Simulation summary

## rhombohedral TaTe₂ [R3m]
r²SCAN+rVV10+SOC results
density of states within about 0.2 eV of the Fermi level: 0.757 states/eV per atom

## tetragonal Rh₂LiSi₂ [P4/mbm], fixed Rh₂PdSi₂ cell
DFT (PBEsol) results
density of states within about 0.2 eV of the Fermi level: 0.235 states/eV per atom

## cubic CdSn [Pm-3m], fixed InSn cell
HSE03 results
density of states within about 0.2 eV of the Fermi level: 0.452 states/eV per atom
mean Fermi velocity: 13.21 10⁵ m/s

## hexagonal HfAgNiAl [P6₃mc], fixed HfPdNiAl cell
DFT (PBEsol) results
density of states within about 0.2 eV of the Fermi level: 0.579 states/eV per atom

## orthorhombic Ba₂Cu₃S₅ [Cmmm], +3% biaxial strain in (001), no Poisson relaxation
DFT (PBEsol) results
density of states within about 0.2 eV of the Fermi level: 0.394 states/eV per atom
energy relative to the unstrained cell: 22.97 meV/atom
mean in-plane stress, positive in tension: 4.909 GPa

## tetragonal VMn₂ [I4/mmm]
HISS results
density of states within about 0.2 eV of the Fermi level: 0.519 states/eV per atom
mean Fermi velocity: 4.535 10⁵ m/s
shear modulus (Hill average): 178.4 GPa
Young's modulus (Hill average): 435.3 GPa
elastic constant C11: 555.8 GPa
elastic constant C12: 112.2 GPa

## trigonal Hf₂TiSe₄Te₂ [P3m1], under +2.25% shear between [11-20] and [0001]
HSE06+D3(BJ) results
density of states within about 0.2 eV of the Fermi level: 0.164 states/eV per atom
energy relative to the unstrained cell: 0.802 meV/atom
shear stress: 0.479 GPa

## tetragonal V₂S [P4/nmm]
HSE06+D3(BJ) results
density of states within about 0.2 eV of the Fermi level: 0.398 states/eV per atom

## tetragonal RhPt₄Al₅ [P4/m]
TPSS results
remark: doubtful
density of states within about 0.2 eV of the Fermi level: 0.321 states/eV per atom

## cubic Sr₃AlO [Pm-3m]
vdW-DF3-opt2 results
density of states within about 0.2 eV of the Fermi level: 1.020 states/eV per atom

## CrN [P-6m2], on the lattice of MoN
MS-B86bl results
density of states within about 0.2 eV of the Fermi level: 0.838 states/eV per atom
mean Fermi velocity: 2.095 10⁵ m/s
spin polarisation near the Fermi level: 87.84 %
largest spin moment on one atom: 1.243 μB
experimental value: unstrained CrN (NaCl type): ordered moment = 2.4 μB (for Cr, low temperature, neutron diffraction)

## Ru2Si [Fm-3m], at 4 GPa
MS1 results
density of states within about 0.2 eV of the Fermi level: 1.068 states/eV per atom
mean Fermi velocity: 5.168 10⁵ m/s

## tetragonal Hf₂WPd [P4/mmm], ε_[110] = +3%, uniaxial
rev-vdW-DF2 results
density of states within about 0.2 eV of the Fermi level: 0.708 states/eV per atom
mean Fermi velocity: 4.229 10⁵ m/s
energy relative to the unstrained cell: 9.437 meV/atom
uniaxial stress, positive in tension: 5.263 GPa

## rhombohedral LaFeO3 [R-3c], +2.4% biaxial strain in the (0001) plane
DFT-LDA results
density of states within about 0.2 eV of the Fermi level: 0.734 states/eV per atom
spin polarisation near the Fermi level: -53.59 %
largest spin moment on one atom: 2.929 μB
experimental value: unstrained LaFeO3 (orthorhombic perovskite, Pnma): ordered moment = 4.6 μB (for Fe)

## tetragonal NbAu₆Ga [P4/mmm]
hybrid DFT (HSE06) results
density of states within about 0.2 eV of the Fermi level: 0.573 states/eV per atom

## cubic NiSb₂ [Fm-3m], fixed PtSb₂ cell
optB88-vdW results
density of states within about 0.2 eV of the Fermi level: 0.459 states/eV per atom
mean Fermi velocity: 5.618 10⁵ m/s
largest spin moment on one atom: 0.000 μB